Calculated properties

Compound & Space group & Case & Method & Remark & Result & observed \\
\hline
Ca$_{2}$CoNiO$_{2}$ & I$\bar{4}$2m & - & TM & - & magnetic moment 0.2 μB per atom & - \\
La$_{2}$Cu$_{2}$O$_{5}$ & C2/m & - & MACE-MPA-0 (machine-learned potential) & - & atomic volume 14 Å^3/atom & La2Cu2O5 (Pbam): volume 12.44 Å³/atom (10 K, diffraction) \\
Sc$_{5}$CO$_{5}$ & C2/m & (100) facet, 14.2 Å thick layer & AM05 & - & workfunction 1.7 eV & - \\
Ga$_{2}$AlN$_{2}$As & P3m1 & sulfur-on-arsenic substitution (S$_{As}$) (next to 1 Al and 3 Ga), 12.5% S doping & r2SCAN & - & density of states within about 0.4 eV of the Fermi energy 0.101 states/eV per atom & - \\
RhSn & P$\bar{3}$m1 & copper-on-rhodium substitution (Cu$_{Rh}$), 1 in every 18 substituted & MS-B86bl & doubtful: it includes the strain energy of another functional's geometry & substitutional energy 0.7 eV & - \\
CaTiGeO5 & C2/c & Ta substituting for Ti, 1 in 4 & DD-r²SCANH & - & calculated largest energy gap near the Fermi level 3.756 eV; calculated gap between the highest occupied and lowest unoccupied levels 1.715 eV; total magnetic moment per cell 1 μ_B; maximum spin magnetic moment on a single atom 0.608 μ_B & - \\
Br1 F2 Ge1 Na1 & P2$_{1}$/m, No. 11 & - & HSE06 & - & ΔE$_{f}$ -2.0 eV per atom & - \\
Ba2MgAu4Si3 & P-4m2 & Al substituting for Si (4-fold site), 1 in 12 & r2SCAN & - & density of states within about 0.4 eV of the Fermi energy 0.405 states/eV per atom & - \\
Au$_{4}$InSi & P$\bar{1}$ & - & r2SCAN & doubtful: it includes the strain energy of another functional's geometry & ΔE$_{f}$ 0.0 eV per atom & - \\
LaRuSbO$_{6}$ & P312 & (11$\bar{2}$0) facet, 5.3 Å thick layer & HSE06 & - & electron affinity 5.1 eV & - \\
Sr3Ga8 & P-1 & neutral Ga vacancy (site 2 of 4), 44-atom cell & r2SCAN & - & average outward displacement of the defect's nearest neighbors 0.060 angstrom; maximum change in position of a host atom 0.103 angstrom & - \\
MnNi4Ge & C2/m & (100) surface, 7.5 Å film & HSE06 & doubtful & workfunction 4.0 eV & - \\
Mg6Rh2Pd & P-3m1 & - & PBEsol & - & lowest zone-center optical phonon frequency (negative if imaginary) 80.91 1/cm & - \\
Ca$_{4}$La & R$\bar{3}$m & (11$\bar{2}$0) facet, 3.8 Å thick layer & r2SCAN & - & density of states within about 0.2 eV of the Fermi energy 1.716 states/eV per atom & - \\
MgBeSn$_{2}$As$_{4}$ & I$\bar{4}$ & (100) facet, 8.7 Å thick layer & HSE06 & - & E$_{surf}$ 0.8 J/m² & - \\
Sr3SeTe2 & Immm & (100) surface, 9.1 Å film & HSE06 & - & calculated bandgap energy 2.6 eV & - \\
silver aluminum oxide & P6$_{3}$/mmc & vanadium-on-aluminum substitution, 1 in every 8 substituted & AM05 & - & total magnetic moment per cell 1.939 μ_B; maximum spin magnetic moment on a single atom 1.628 μ_B & - \\
Au$_{3}$Zn$_{13}$ & Amm2 & neutral zinc monovacancy (V$_{Zn}$) (site 1 of 7), 32-atom simulation cell & r2SCAN & - & average outward displacement of the defect's nearest neighbors -0.032 angstrom; maximum change in position of a host atom 0.088 angstrom & - \\
La$_{3}$Al$_{2}$Sn$_{2}$ & Immm & - & PBEsol & - & atomic volume 28 Å^3/atom & - \\
CoAu$_{2}$CuSn$_{4}$ & P3m1 & neutral copper on the gold site (Cu$_{Au}$) (next to 1 Au, 1 Cu and 6 Sn), 32-atom simulation cell & HSE12s & - & density of states within about 0.4 eV of the Fermi energy 0.339 states/eV per atom & - \\
InGa7Se4S4 & Pm & neutral Ga interstitial, 32-atom cell, from the pure elements & r²SCAN+D3(BJ) & - & formation energy 2.2 eV & - \\
RuCo$_{2}$Al & Fm$\bar{3}$m & - & LDA & doubtful: it includes the strain energy of another functional's geometry & ΔE$_{f}$ -0.1 eV per atom & - \\
Co$_{4}$NiSi$_{5}$ & P4/m & - & r2SCAN & doubtful: the cell may not be fully relaxed & density of states within about 0.4 eV of the Fermi energy 0.465 states/eV per atom; spin polarization near the Fermi level -23.51 %; maximum spin magnetic moment on a single atom 0.479 μ_B & - \\
Cu$_{9}$AlIn$_{2}$ & Immm & - & LDA & doubtful: it includes the strain energy of another functional's geometry & ΔE$_{f}$ -0.1 eV per atom & - \\